compound & space group & case & theory & remark & result & expt. \\
\hline
tetragonal Zr$_2$Al & #140 & ε$_{biax}$ = +0.5% in the (001) plane & r2SCAN meta-GGA & - & unit-cell edge length a 6.852 angstrom; unit-cell parameter c 5.394 angstrom; ρ$_{calc}$ 5.492 g/cm^3; mean distance to the closest neighbouring atom 2.854 angstrom; shortest Zr–X distance (X in the first shell) 2.932 angstrom; longest Zr–neighbour distance in the first coordination sphere 2.938 angstrom & unstrained Zr2Al (I4/mcm): a = 6.854, c = 5.501 Å (powder, X-ray diffraction); unstrained Zr2Al (phase not stated): density 5.654 g/cm³ (X-ray density) \\
monoclinic Na$_2$BaFe$_4$F$_{12}$ & #8 & - & PBE+U & - & enthalpy of formation -2.92 eV/atom & - \\
monoclinic Au$_3$Ag$_5$ & #6 & uniaxially strained by -2% along [100] & SevenNet-l3i5 (machine-learned potential) & - & strain-induced change in total energy 1.412 meV atom⁻¹; tension-positive uniaxial stress -1.236 GPa & - \\
tetragonal Ba$_2$SrSn$_3$O$_9$ & #123 & - & DFT (PBEsol) & - & calculated bandgap energy 1.00 eV & - \\
rhombohedral Pb$_2$SSe & #166 & - & PET-OMat-S (machine-learned potential) & - & V/N 28.5 Å³ per atom & - \\
tetragonal AgIn$_2$N & #123 & - & DFT-LDA & doubtful & mean Fermi speed 3.903 10⁵ m/s & - \\
trigonal In$_3$Al$_3$P$_5$As & #156 & - & DFT (PBEsol) & - & unit-cell edge length a 4.021 angstrom; unit-cell parameter c 19.91 angstrom; ρ$_{calc}$ 3.902 g/cm^3; mean distance to the closest neighbouring atom 2.439 angstrom & - \\
monoclinic MnPTe$_3$ & #5 & - & LDA+U & - & largest on-site spin moment 3.856 μ_B & - \\
orthorhombic TaW$_2$ & #69 & - & DFT (PBEsol) & - & density of states within about 0.2 eV of the Fermi energy 0.441 states/eV per atom; mean Fermi speed 7.833 10⁵ m/s & - \\
InGa2N3 & P63mc & - & PET-OMat-S (machine-learned potential) & - & V/N 13.2 Å³ per atom & - \\
tetragonal MgO & #136 & uniaxially strained by +1% along [001] & LAK & - & V/N 12.4 Å³ per atom & unstrained MgO (Fm-3m): volume 9.34 Å³/atom (296 K, diffraction) \\
tetragonal Ba$_2$FeNbO$_6$ & #123 & ε$_{biax}$ = -2% in the (110) plane & AM05 & not the ground state & magnetic moment per atom 0.38 μB per atom & - \\
orthorhombic HfCrTiN$_3$ & #44 & - & DFT (PBE) & - & density of states within about 0.2 eV of the Fermi energy 0.350 states/eV per atom; DOS spin polarization near E$_F$ -21.95 %; largest on-site spin moment 2.095 μ_B & - \\
cubic AgSbO$_3$ & #227 & - & HSE06 hybrid DFT & - & calculated min. direct gap 1.701 eV & band gap 2.3 eV (powder, spectroscopic ellipsometry) \\
Cd2Ti2P3Cl3 & C2/m & at 3 GPa & PBEsol0 & - & calculated bandgap energy 1.32 eV & - \\
Ba2Pt5Pd5 & Cmmm & - & DFT (PBEsol) & - & unit-cell edge length a 5.423 angstrom; lattice parameter b 9.455 angstrom; unit-cell parameter c 8.749 angstrom; ρ$_{calc}$ 13.19 g/cm^3; mean distance to the closest neighbouring atom 2.766 angstrom; shortest Pd–X distance (X in the first shell) 2.687 angstrom & - \\